Computed values

Formula	Symmetry	Case	experimental value	Method	Remark	Result
ZrS2	No. 29	uniaxial strain ∥ [100]: -0.75%	-	GGA-PBEsol	-	lowest zone-center optical phonon frequency (negative if imaginary) 86.87 cm^-1
In2GaAlO6	No. 187	-0.5% equibiaxial strain in (0001)	-	GGA-PBEsol	-	cell volume per atom 11.4 Å3/atom
RuPdNiSi6	P3m1	-	-	GGA-PBEsol	doubtful: it includes the strain energy of another functional's geometry	formation enthalpy -0.36 eV per atom
Ni2AsSb	P-6m2	-1.5% uniaxial strain along [11-20]	-	GGA-PBEsol	-	density of states within about 0.2 eV of the Fermi energy 0.513 states/eV per atom; ⟨v_F⟩ 5.858 10⁵ m/s; strain energy 1.340 meV/atom; uniaxial stress (tension positive) -1.791 GPa
Nb2TiVO8	No. 8	uniaxial strain ∥ [010]: -0.75%	-	MACE-MPA-0 (machine-learned potential)	-	cell volume per atom 13.4 Å3/atom
Ba4TiSnO8	C2/m	-	-	GGA-PBEsol	doubtful	m_h* (harmonic average over directions) 1.548 m0
B2NP	No. 160	-2% equibiaxial strain in (0001)	-	LDA	-	cell volume per atom 8.3 Å3/atom
MoRu	P-6m2	-1.2% biaxial strain in the (0001) plane	-	GGA-PBEsol	-	lowest zone-center optical phonon frequency (negative if imaginary) 142.9 cm^-1
hexagonal GdH3O3	-	-	a = 6.3, c = 3.61 Å (hexagonal), density = 5.56 g/cm³	GGA-PBE	-	lattice constant a 6.415 Å; lattice parameter c 3.621 Å; mass density 5.359 g/cm3; mean nearest-neighbour distance 1.187 Å; shortest Gd nearest-neighbour distance 2.465 Å; longest Gd bond length in the first coordination shell 2.816 Å
Ca2HfMnBi4	No. 115	+1.5% biaxial strain parallel to (001), zero out-of-plane strain	-	GGA-PBEsol	-	calculated energy band gap 0.00 eV
HAlO2	Pa-3	started as P213	HAlO2 (diaspore, Pnma): density = 3.37 g/cm³ (calculated from unit cell, X-ray cell)	GGA-PBEsol	-	mass density 3.684 g/cm3; mean nearest-neighbour distance 1.380 Å; lattice constant a 4.764 Å; minimum distance from Al to any other atom 1.954 Å
Al8P7N	R3m	-	-	GGA-PBE	-	m_h* (harmonic average over directions) 0.437 m0
ordered Sc0.5In0.5N	No. 166	-	-	revPBE	-	calculated energy band gap 1.90 eV
In4Te2SeS	No. 156	-3% equibiaxial strain in (0001)	-	HSE06@PBE	-	calculated energy band gap 0.78 eV
PbSi4CGe4	No. 160	-	-	PET-MAD-S 1.6 (machine-learned potential)	-	formation enthalpy 0.41 eV per atom
LiCo3O6	No. 12	-	-	GGA-PBEsol	-	maximum local spin moment 0.545 Bohr magnetons
SbVS4	No. 187	-	-	PBE+D3(BJ)	-	density of states within about 0.2 eV of the Fermi energy 0.511 states/eV per atom; spin polarization near the Fermi level -27.09 %; maximum local spin moment 0.749 Bohr magnetons
CuMnO2	No. 123	-	CuMnO2 (C2/m): volume = 11.38 Å³/atom (diffraction)	CHGNet 0.3.0 (machine-learned potential)	-	cell volume per atom 10.5 Å3/atom
ordered SnSe0.75S0.25	No. 221	-	SnSe0.75S0.25 (alloy, Pnma): band gap = 0.99 eV (77 K)	optB88-vdW	-	calculated energy band gap 0.00 eV
CuAu-ordered In0.5Ga0.5Sb	-	-	-	revPBE	-	relative total energy (P3m1 phase taken as zero) -15.80 meV/atom
rutile-type ZrO2	P42/mnm	-	ZrO2 (monoclinic, P21/c): smallest direct gap = 5.3 eV (electron energy loss spectroscopy)	PBE0	-	calculated E_g (direct) 6.001 eV
Pb3Zr2S7	No. 139	-	-	GGA-PBEsol	-	formation enthalpy -0.88 eV per atom
BaSrHfNbO6	No. 216	-	-	GGA-PBEsol	-	cell volume per atom 13.7 Å3/atom
wurtzite InSb	P63mc	-	InSb (zinc blende, F-43m): highest zone-centre phonon = 180 cm⁻¹ (Raman spectroscopy)	GGA-PBE	without LO-TO splitting	top zone-centre optical mode 168 cm^-1